[PBEsol] CdSnBi2 (Pmmn): heat of formation = 0.04 eV atom⁻¹
[r2SCAN] Ta2Nb5 (I4/mmm), +2% biaxial strain in the (001) plane: unit-cell edge length a = 3.367 Å, lattice constant c = 22.64 Å, volumetric mass density = 10.69 g/cm^3, mean nearest-neighbour distance = 2.875 Å, shortest Nb–neighbor distance in the first coordination shell = 2.873 Å, distance from Nb to its farthest first-shell neighbor = 2.880 Å
[HSE06] Ni6CuAgIn4 (I4/mmm, No. 139): density of states within about 0.4 eV of the Fermi energy = 0.343 states/eV per atom
[r2SCAN] SnGe2Si2 (Imm2, No. 44), uniaxial [100] strain of +1.5%: distance from Si to its farthest first-shell neighbor = 2.577 Å, mean transverse strain ε_trans = -0.308 %
[PBEsol] antiferrodistortive strontium titanate: mean electronic dielectric constant ε∞ = 6.374, orientationally averaged refractive index in the long-wavelength limit = 2.525; vs lab value: SrTiO3 (Pm-3m): electronic permittivity 5.8 (powder, infrared reflectivity fit); SrTiO3 (cubic perovskite, Pm-3m): refractive index 2.38 (at 633 nm, 298 K)
[PET-OMAD-S (machine-learned potential)] Hf2Zn3Si (Fmmm, No. 69): minimum optical phonon frequency ω_min at the Γ point (imaginary modes negative) = -45.34 cm^-1
[PET-OMat-S (machine-learned potential)] Y2CoIn8 (P4/mmm, No. 123), in the Sc2CoIn8 lattice: elastic stiffness coefficient c44 = 37.44 GPa, VRH Poisson's ratio = 0.294, longitudinal sound velocity vl (polycrystalline) = 3.985 km/s, transverse elastic wave velocity in the polycrystal = 2.151 km/s, ΘD (elastic) = 254.0 K
[PET-OMat-S (machine-learned potential)] TlSe-type InGaSe2, ε_biax = +1.2% in the (001) plane: strain energy = 1.058 meV atom⁻¹, mean in-plane normal stress in the tension-positive convention = 0.513 GPa
[LDA] VCrP (P-31m, No. 162) (remark: doubtful: it includes the strain energy of another functional's geometry): heat of formation = -0.26 eV atom⁻¹
[rVV10] Sn6H16O4P2 (P-1, No. 2): volumetric mass density = 3.377 g/cm^3, mean nearest-neighbour distance = 1.580 Å, unit-cell edge length a = 5.191 Å, b lattice parameter = 7.458 Å, lattice constant c = 11.52 Å, Sn-site bond length averaged over the 2 nearest neighbours = 1.732 Å
[PET-OMat-S (machine-learned potential)] Mn4VFeTi2N2 (I4/mmm, No. 139): bulk modulus B = 202 GPa
[rSCAN] Fr3KBr4 (Cmmm, No. 65), uniaxial [010] strain of -1.5%: me* = 0.36 m₀
[HSE06] CrMoC2 (P-6m2, No. 187): heat of formation = 0.21 eV atom⁻¹
[HSE06] CaNiO2 (P4/mmm, No. 123), under an applied pressure of 4 GPa (remark: doubtful): net spin moment = 0.00 μB/atom
[vdW-DF-C09] Hf3Ti2Se7Te3 (P3m1): computed electronic band gap = 0.00 eV
[LDA] carbon dioxide (P42/mnm, No. 136), under an applied pressure of 4 GPa: minimum optical phonon frequency ω_min at the Γ point (imaginary modes negative) = 153.9 cm^-1
[PBEsol] ScCd2Zn (Fm-3m, No. 225), in the ScAu2Zn lattice: mean nearest-neighbour distance = 2.804 Å, Cd-site bond length averaged over the 8 nearest neighbours = 2.804 Å
[RPA@r2SCAN] TiWMn4 (F-43m): heat of formation = -0.13 eV atom⁻¹
[DD-r2SCANH] K2AlGaS4 (C2): computed minimum direct band gap = 5.590 eV
[r2SCAN] V3InN (Pm-3m): heat of formation = -0.52 eV atom⁻¹
[HISS] Lu2Cu2SrPbS6 (Amm2, No. 38): computed electronic band gap = 2.94 eV
[PBEsol+D4] C2H2N2O (Pnma, No. 62), under an applied pressure of 1 GPa: cell volume per atom = 10.1 A^3/atom
[HSE06] La4WAs2Te (P2/m) (remark: without LO-TO splitting): top zone-centre optical mode = 175 cm^-1
[r2SCAN] CaLaAuSSe2 (Cmcm), at 4 GPa: hole effective mass (harmonic mean over directions) = 0.794 m₀
[r2SCAN] Ti2CoCuAl4 (R-3m): unit-cell edge length a = 4.333 Å, lattice constant c = 20.72 Å, volumetric mass density = 4.822 g/cm^3, mean nearest-neighbour distance = 2.515 Å
[PBEsol] alpha-sodium cobalt oxide: minimum optical phonon frequency ω_min at the Γ point (imaginary modes negative) = 197.7 cm^-1
[OFR2] In3S4 (Fd-3m): density of states within about 0.4 eV of the Fermi energy = 0.333 states/eV per atom
[r2SCAN] CdSc4P4Se (R3m, No. 160): heat of formation = -1.09 eV atom⁻¹
[revTPSS] SnGeSeTe (R-3m, No. 166), ordering with R-3m symmetry, 38% of pairs unlike: density of states within about 0.4 eV of the Fermi energy = 0.082 states/eV per atom
[WC] vacancy-ordered double perovskite Rb2SnCl6 (Fm-3m) (remark: doubtful): hole effective mass (harmonic mean over directions) = 1.345 m₀
[r2SCAN] Ti6W5Al (Immm, No. 71), uniaxial [100] strain of +1.5%: unit-cell edge length a = 4.615 Å, b lattice parameter = 6.285 Å, lattice constant c = 13.32 Å, volumetric mass density = 10.60 g/cm^3, mean nearest-neighbour distance = 2.670 Å, shortest Al–neighbor distance in the first coordination shell = 2.805 Å
[MS2] LuRuZn4 (F-43m, No. 216) (remark: doubtful: the average over energy may be far from the value at the Fermi level itself, and can even change the other way): density of states within about 0.2 eV of the Fermi energy = 0.526 states/eV per atom